formula	space group	case	measured	functional	remark	result
rhombohedral K4PCl	R-3m	-	-	PET-OMAD-S (machine-learned potential)	-	bulk elastic modulus 10 GPa
Hf5TiN6	P-3m1	-	-	DFT (LDA)	doubtful: it includes the strain energy of another functional's geometry	formation energy per atom -2.1 eV per atom
SiSI2	C2/m	+1.5% uniaxial strain along [010]	-	rVV10	-	electronic density of states near the Fermi level (within about 0.2 eV) 0.473 states/eV per atom; strain energy per atom 1.300 meV/atom; applied uniaxial stress (σ > 0 for tension) 0.756 GPa
hexagonal BiGaRu3Y	P-6m2	-	-	DFT-PBE	doubtful: it includes the strain energy of another functional's geometry	formation energy per atom 0.0 eV per atom
ilmenite-type TiZnO3	-	uniaxial [11-20] strain of +1.6%	-	DFT-PBE	-	V/N 11 A^3/atom
cubic Ag3AsO4	P-43n	-	volume = 14.31 Å³/atom (diffraction)	MACE-MPA-0 (machine-learned potential)	-	V/N 15 A^3/atom
WHfCN	R3m	-	-	DFT-PBE	-	electronic density of states near the Fermi level (within about 0.2 eV) 0.301 states/eV per atom; average electron speed at the Fermi level 6.680 10⁵ m/s
monoclinic ZnCdS2	Pm	(001)-plane biaxial strain: +1.5%	-	HSE06@PBE	-	calculated lowest direct bandgap 2.392 eV
h-BN	P6_3/mmc	(0001)-plane biaxial strain: -1.2%	-	rev-vdW-DF2	doubtful	hole effective mass (harmonic mean over directions) 0.923 m_e
hexagonal WC	-	-	C33 = 972 GPa (single crystal, ultrasonic pulse-echo), C44 = 328 GPa (single crystal), Poisson's ratio = 0.22 (hexagonal), longitudinal speed of sound = 7.18 km/s (ceramic, 98.5% dense, sound velocity measurement), transverse speed of sound = 4.3 km/s (ceramic, hot-pressed, 2.8 wt% W2C, about 1% porosity), Debye temperature = 621 K (calorimetric, per gram-atom basis, average or preferred value, low-temperature heat capacity)	DFT-PBEsol	-	elastic modulus C33 991.3 GPa; elastic modulus C44 320.3 GPa; Poisson's ratio ν_H in the Hill approximation 0.210; polycrystalline longitudinal sound velocity 7.165 km/s; aggregate shear-wave velocity V_S 4.339 km/s; elastic Debye temperature θ_D 655.6 K
rhombohedral Zr3Te2S	R32	(0001)-plane biaxial strain: +1.6%	-	DFT (LDA)	-	calculated band gap 0.0 eV
orthorhombic TiHfO4	Pmmm	-	TiHfO4 (orthorhombic, Pbcn): optical gap = 3.42 eV (film, as deposited, indirect allowed transition, XPS Hf:Ti 0.48:0.52, optical absorption)	PBE0	-	calculated band gap 4.1 eV